Simulation summary

We ran r2SCAN+D4 on substitutional zinc on the gallium site in Ga₂Te₅ (I4/m) (12.5% Zn) and found that its calculated width of the largest electronic gap close to E_F is 1.158 eV and its calculated electronic gap between occupied and empty levels is 0.000 eV. As measured, Ga2Te5 (I4/m) has a smallest direct gap of 1.36 eV (film, optical absorption corrected for scattering).

When Ti₉ScAl₂₆ (I4/mmm) is calculated with rVV10, the mean density of states in a window of roughly ±0.4 eV centred on E_F is 0.512 states/eV per atom.

When substitutional phosphorus on the oxygen site (next to 3 Li and 3 Nb) in cation-ordered rock-salt Li₃NbO₄ (1 in 16) is calculated with HSE, the a-axis length is 8.578 Å, the average bond length at the dopant site (6 nearest neighbors) is 2.441 Å and the change in cell volume per atom is 7.069 %.

We ran SevenNet-l3i5 (machine-learned potential) on BaCaAg2TeSF2 (Imm2) (remark: doubtful: the cell and its end members may not have kept one structure) and found that its excess enthalpy over a mechanical mixture of P4mm BaCaAg₂Te₂F₂ and P4mm BaCaAg₂S₂F₂ is 13.26 meV/atom.

When substitutional germanium on the nickel site in CrB-type NiB (1 in 12) is calculated with MACE-MPA-0 (machine-learned potential), the substitution energy E_sub is 3.37 eV.

We ran GGA-PBEsol on neutral interstitial oxygen in Cs₂ZrSe₃ (Cmcm) (24-atom cell, from the pure elements) and found that its formation energy is -1.39 eV.

We ran r²SCAN on the (100) surface of Sr2Pt4Si3 (I-4m2) (4.1 Å film) and found that its mean density of states in a window of roughly ±0.2 eV centred on E_F is 0.468 states/eV per atom.

We ran GGA-PBEsol on Ta₅Ru₆Ni (Immm) and found that its Debye temperature from elastic constants is 320.1 K.

When a neutral silver monovacancy (next to 6 Ag, 5 Au and 1 Pt) in PtAu₃Ag₄ (P1̄) (32-atom cell, from the pure elements) is calculated with r²SCAN, the formation energy is 0.67 eV.

We ran HSE on a neutral aluminum monovacancy (site 3 of 3) in Ca₂YAl₉ (R3̄m) (48-atom cell) and found that its mean density of states in a window of roughly ±0.4 eV centred on E_F is 0.359 states/eV per atom.

We ran r²SCAN on the TiNb₂Mo₄Al(101̄0) surface (R3̄m) (6.5 Å film) and found that its work function is 3.98 eV.

We ran r2SCAN+D3(BJ) on Au4As4Se3S (P1) and found that its volume is 22.9 Å^3/atom.

We ran HSEsol on the Co₄GaSe₈(001) surface (F4̄3m) (10.0 Å film) and found that its work function is 5.83 eV.

We ran WC on Ti₄Ru (P1̄) and found that its mean density of states in a window of roughly ±0.4 eV centred on E_F is 1.267 states/eV per atom.

When substitutional silver on the manganese site in Mn₂B (I4/mcm) (1 in 16) is calculated with r²SCAN (remark: doubtful), the a-axis length is 5.222 Å, the lattice parameter c is 4.267 Å, the average bond length at the dopant site (15 nearest neighbors) is 2.601 Å and the change in cell volume per atom is 13.38 %.

We ran BEEF-vdW on Ti₃Se₅Te (P31m) and found that its volume is 24.8 Å^3/atom.

We ran HISS+SOC on the BaMgBiF(100) surface (P4/nmm) (9.3 Å film) and found that its conduction band minimum below the vacuum level is 2.16 eV.

When a neutral Si-on-Ir antisite in IrRhZnSi (F-43m) (64-atom cell, from the pure elements) is calculated with AM05 (remark: doubtful: it includes the strain energy of another functional's geometry), the formation energy is 2.23 eV.

We ran DD-RSH-CAM on a neutral potassium monovacancy in K₂NaTiOF₅ (I4mm) (30-atom cell) and found that its total spin moment m_s of the cell is 1 μ_B.

We ran MACE-MPA-0 (machine-learned potential) on Cu₄ZnCdGe₂S₄Te₄ (P1) and found that its compression modulus is 50 GPa.

We ran rev-vdW-DF2 on substitutional sodium on the tin site in niggliite (PtSn) (1 in 16) and found that its mean density of states in a window of roughly ±0.4 eV centred on E_F is 0.361 states/eV per atom.

We ran r²SCAN on the (11-20) surface of AuCuGa2O4 (P-6m2) (7.5 Å film) and found that its avg. NN distance r_NN is 1.901 Å, its separation of the film's two opposite outermost atomic planes is 6.072 Å and its min. internuclear distance is 1.831 Å.

We ran r²SCAN on a neutral Fe-on-Ni antisite in FeCo3Ni3 (P63/m) (28-atom cell) and found that its mean density of states in a window of roughly ±0.4 eV centred on E_F is 0.663 states/eV per atom, its degree of spin polarisation around E_F is -59.58 %, its total spin moment m_s of the cell is 43.13 μ_B and its largest local magnetic moment (spin contribution) is 3.013 μ_B.

When HfMo₃ (Immm) is calculated with GGA-PBEsol, the Debye temperature from elastic constants is 359.8 K.

When substitutional titanium on the indium site (site 3 of 3) in In₅Al₂As₇ (I4̄m2) (1 in 10) is calculated with LDA (remark: doubtful: the moment doesn't fit the electron count, so bands are partly filled on this k-mesh), the total spin moment m_s of the cell is 0.556 μ_B and the largest local magnetic moment (spin contribution) is 0.470 μ_B.

When the Sc₃Cu₃SiGe₂(101̄0) surface (P6̄2m) (11.1 Å film) is calculated with r²SCAN, the mean density of states in a window of roughly ±0.2 eV centred on E_F is 0.271 states/eV per atom.

We ran HSE on substitutional beryllium on the boron site (site 2 of 4) in B₃P₂As (Pmm2) (1 in 12) and found that its calculated width of the largest electronic gap close to E_F is 1.482 eV and its calculated electronic gap between occupied and empty levels is 0.000 eV.

We ran LDA on Zr₆CN₂ (P3̄1m) and found that its mean density of states in a window of roughly ±0.4 eV centred on E_F is 0.855 states/eV per atom.

We ran mBEEF on a neutral palladium monovacancy (next to 2 Ag and 10 Pd) in Pd₇Ag (Fm3̄m) (32-atom cell, Ag-rich) (remark: doubtful: it includes the strain energy of another functional's geometry) and found that its formation energy is 1.09 eV.

We ran GGA-PBEsol on a neutral antimony-on-selenium antisite defect (site 1 of 4) in TlSbSe₂ (P1) (32-atom cell) and found that its largest displacement magnitude among host-lattice atoms is 0.170 Å.

When a neutral oxygen monovacancy in OsTlO₃ (R3̄) (40-atom cell) is calculated with GGA-PBEsol, the total spin moment m_s of the cell is 0.000 μ_B and the largest local magnetic moment (spin contribution) is 0.714 μ_B.

We ran r2SCAN+rVV10 on a neutral platinum-on-antimony antisite defect in Hf₂FePtSb₂ (I4̄2d) (24-atom cell) and found that its calculated electronic gap between occupied and empty levels is 0.000 eV.